{"formula": "GeSiO4", "sg": "P2_12_12", "case": "(010) surface plane, 9.4 Å film", "xc": "HSE06 hybrid DFT", "theoretical band gap [eV]": 4.92}
{"formula": "AgCuIn4", "sg": "I422", "case": "(100) surface plane, 6.9 Å film", "xc": "DFT (PBE)", "density of states within about 0.2 eV of the Fermi level [states/eV per atom]": 0.446}
{"formula": "MnFe", "sg": "Pm-3m", "xc": "DFT (PBEsol)", "remark": "doubtful: the average over energy may be far from the value at the Fermi level itself, and can even change the other way", "density of states within about 0.4 eV of the Fermi level [states/eV per atom]": 1.306}
{"formula": "WMoO6", "sg": "Pmc2_1", "xc": "r2SCAN meta-GGA", "mean electron mass [electron masses]": 0.88}
{"formula": "Sn2GeC3Si4", "sg": "Cm", "xc": "r2SCAN meta-GGA", "volume [Å³ per atom]": 16.4}
{"formula": "Ta2AsP", "sg": "Imm2", "xc": "r2SCAN meta-GGA", "density of states within about 0.4 eV of the Fermi level [states/eV per atom]": 0.173}
{"formula": "RuPdZnPb", "sg": "P4mm", "case": "(110) surface, 11.4 Å film", "xc": "PW91", "remark": "doubtful: it includes the strain energy of another functional's geometry", "surface energy [J/m²]": 0.70}
{"formula": "Ti3Co3Si2Ge", "sg": "P-6", "xc": "MACE-MPA-0 (machine-learned potential)", "shear modulus (Hill average) [GPa]": 75.17, "Young's modulus (Hill average) [GPa]": 198.8, "highest zone-centre vibration of the computed cell [cm⁻¹]": 409.5, "Poisson's ratio (Hill average)": 0.322, "longitudinal speed of sound in a polycrystal [km/s]": 6.765, "transverse speed of sound in a polycrystal [km/s]": 3.464}
{"formula": "HfTiS2Se2", "sg": "P-3m1", "case": "neutral H interstitial, 24-atom cell", "xc": "DFT-LDA", "remark": "doubtful: the average over energy may be far from the value at the Fermi level itself, and can even change the other way", "density of states within about 0.4 eV of the Fermi level [states/eV per atom]": 0.299}
{"formula": "MgCdTe2", "sg": "P3m1", "case": "(11-20) surface, 6.9 Å film", "xc": "r2SCAN meta-GGA", "electron affinity [eV]": 3.25}
{"formula": "ZnCr2Se4", "sg": "Fd-3m", "case": "neutral Se vacancy (V_Se), 28-atom cell", "xc": "r2SCAN meta-GGA", "remark": "doubtful: the moment doesn't fit the electron count, so bands are partly filled on this k-mesh", "net spin moment of the cell [μB]": 25.89, "largest spin moment on one atom [μB]": 3.497}
{"formula": "NaYSeS", "sg": "Cm", "xc": "HSE06@PBE", "theoretical band gap [eV]": 3.06}
{"formula": "K2AgBi", "sg": "Cmcm", "xc": "SevenNet-0 (machine-learned potential)", "energy of formation [eV per atom]": -0.36}
{"formula": "SnSi4C5", "sg": "P3m1", "case": "In-for-Sn substitution (In_Sn), 1 in 4", "xc": "DFT (PBE)", "substitution energy [eV]": 0.66}
{"formula": "MoP", "sg": "P-6m2", "expt.": "volume = 14.35 Å³/atom (diffraction)", "xc": "PET-OMat-S (machine-learned potential)", "volume [Å³ per atom]": 14.5}
{"formula": "corundum-type In2O3", "sg": "R-3c", "case": "(0001) surface, 4.9 Å film", "xc": "DFT (PBE)", "surface energy [J/m²]": 1.07}
{"formula": "vacancy-ordered double perovskite Rb2SnCl6", "case": "neutral Cl-on-Sn antisite (Cl_Sn), 36-atom cell", "expt.": "undoped Rb2SnCl6 (Fm-3m): optical gap = 4.42 eV (powder, diffuse reflectance)", "xc": "HSE06@PBE", "remark": "doubtful", "theoretical widest gap near the Fermi level [eV]": 1.389}
{"formula": "MnP-type PtGe", "xc": "DFT (PBE)", "density of states within about 0.2 eV of the Fermi level [states/eV per atom]": 0.254}
{"formula": "W6C5", "sg": "C2/m", "xc": "r2SCAN+rVV10", "remark": "doubtful: it includes the strain energy of another functional's geometry", "energy of formation [eV per atom]": 0.11}
{"formula": "GaAl4As5", "sg": "Imm2", "xc": "DFT (PBEsol)", "lattice constant a [Å]": 4.019, "lattice constant b [Å]": 20.08, "lattice constant c [Å]": 5.672, "density [g/cm³]": 4.007, "mean distance to the nearest neighbour [Å]": 2.458, "shortest distance between two atoms [Å]": 2.456}
{"formula": "Mn2ZnAl", "sg": "P4/mmm", "case": "(110) surface plane, 3.9 Å film", "xc": "DFT (PBEsol)", "net moment [μB per atom]": 1.76}
{"formula": "AgCu2Sn", "sg": "P-6m2", "case": "(11-20) surface plane, 8.1 Å film", "xc": "rev-vdW-DF2", "theoretical band gap [eV]": 0.00}
{"formula": "CdZnTeSe", "sg": "R3m", "xc": "PBE+D3(BJ)", "remark": "doubtful: it includes the strain energy of another functional's geometry", "energy of mixing from CdZnTe2 and CdZnSe2 in the R3m structure [meV/atom]": 54.55}
{"formula": "WGeSi", "sg": "I4mm", "xc": "DFT (PBEsol)", "density of states within about 0.2 eV of the Fermi level [states/eV per atom]": 0.158, "mean Fermi velocity [10⁵ m/s]": 5.011, "shear modulus (Hill average) [GPa]": 167.4, "Young's modulus (Hill average) [GPa]": 397.7, "elastic constant C11 [GPa]": 385.4, "elastic constant C12 [GPa]": 137.1}
{"formula": "SnGe2SeTe2", "sg": "Cm", "case": "(010) surface, 8.3 Å film", "xc": "DFT-LDA", "electron affinity [eV]": 4.13}
{"formula": "GeHf2N4", "sg": "P2_1/m", "xc": "DFT (PBEsol)", "mean electron mass [electron masses]": 0.44}
{"formula": "alpha-TiCl3", "case": "freestanding sheet, 2 layers", "xc": "rev-vdW-DF2", "work function [eV]": 5.37}
{"formula": "Zn3CdO4", "sg": "P-43m", "xc": "DFT (PBEsol)", "shear modulus (Hill average) [GPa]": 31.37, "Young's modulus (Hill average) [GPa]": 87.30, "highest zone-centre vibration of the computed cell [cm⁻¹]": 510.5, "energy of mixing from ZnO and CdO in the F-43m structure [meV/atom]": 21.46, "Poisson's ratio (Hill average)": 0.391, "longitudinal speed of sound in a polycrystal [km/s]": 5.402}
{"formula": "NbWS3Se", "sg": "Cm", "case": "freestanding sheet, 2 layers", "xc": "DFT-LDA", "density of states within about 0.2 eV of the Fermi level [states/eV per atom]": 0.484}
{"formula": "Mn2CoNi", "sg": "P4/mmm", "case": "(110) surface plane, 6.1 Å film", "xc": "DFT-LDA", "work function [eV]": 4.38}
{"formula": "Co2NiAl", "sg": "I4/mmm", "case": "(100) surface plane, 5.3 Å film", "xc": "DFT (PBE)", "mean distance to the nearest neighbour [Å]": 2.470, "distance between the film's outermost nuclei [Å]": 3.643, "shortest distance between two atoms [Å]": 2.450}
{"formula": "Sn2Ge2SSe3", "sg": "R3m", "case": "neutral S-on-Sn antisite (S_Sn) (next to 3 Se), 32-atom cell", "xc": "HSE06 hybrid DFT", "theoretical widest gap near the Fermi level [eV]": 0.643, "theoretical gap between filled and empty levels [eV]": 0.643}